formula; symmetry; system; method; remark; result; measured
tetragonal Ca2 N1 Sb1 Sr1; P4/mmm, tetragonal; -; GLLB-SC; -; effective mass of electrons 0.24 mₑ; -
tetragonal Be1 Mg1 P4 Sn2; I-42m, tetragonal; -; DFT-r2SCAN; -; direction-averaged hole mass mh (harmonic mean) 0.259 mₑ; -
monoclinic H6 Hf2 Sn1 Te3; Cm, monoclinic; -; DFT-r2SCAN; -; enthalpy of formation -0.15 eV atom⁻¹; -
hexagonal Ge2 Y1; P6/mmm, hexagonal; -; PET-OMat-S (machine-learned potential); -; frequency of the lowest Γ-point optical mode (negative values denote imaginary frequencies) 70.50 cm^-1; -
27R-SiC; R3m; +1.6% biaxial strain in the (0001) plane; DFT-r2SCAN; without LO-TO splitting; ω_max(Γ) 948 cm^-1; unstrained SiC (3C (zinc blende), F-43m): highest zone-centre phonon 797.5 cm⁻¹ (292 K, FTIR reflectance)
monoclinic Al1 In1 O3; C2/m, monoclinic; -; rVV10; -; V/N 12.0 A^3/atom; -
cubic palladium diantimonide; Fm-3m, cubic; -; HSEsol; without LO-TO splitting; ω_max(Γ) 123 cm^-1; -
tetragonal Cd2 Mg1 Se4 Zn1; P-42m, tetragonal; -; EV93; -; direction-averaged hole mass mh (harmonic mean) 0.389 mₑ; -